Calculated properties

Within PBE0@PBE, Ge₃HfO₈ [Immm, no. 71] is found to have a calculated smallest direct gap of 4.124 eV.
Within HSEsol, Sn2GeSi5 [Cm] (remark: doubtful: the gap is so narrow that the bands may be crossed or inverted) is found to have a calculated smallest direct gap of 0.193 eV.
Within HSE06, a 2D slab of HfSeTe (+3.6% in-plane biaxial strain) is found to have a calculated smallest direct gap of 0.818 eV.
Within HSE03, a 2D slab of ordered PbS₀.₅Se₀.₅ is found to have a calculated smallest direct gap of 1.834 eV.
Within LDA, ordered W₀.₅Mo₀.₅Se₂ [P6̄m2, no. 187] (biaxial ε∥ = +1%, (0001) plane) is found to have a calculated smallest direct gap of 1.176 eV. Measurements on unstrained W0.5Mo0.5Se2 (alloy, P63/mmc) find a smallest direct gap of 1.6 eV (80 K, reflectance).
ordered Hf₀.₅Zr₀.₅O₂ [I4̄m2, no. 119] was studied in HSE06@PBE, where its calculated smallest direct gap equals 6.209 eV.
MoCaSr₂O₆ [Fm3̄m, no. 225] (with the lattice vectors of Ba₂CaMoO₆) was studied in PBEsol, where its calculated smallest direct gap equals 2.070 eV. In the lab, unstrained MoCaSr2O6 (P21/c) shows an optical gap of 2.7 eV (at room temperature, from the onset of optical absorption).
Within revPBE, a 2D slab of LaCl₃ is found to have a calculated smallest direct gap of 4.734 eV.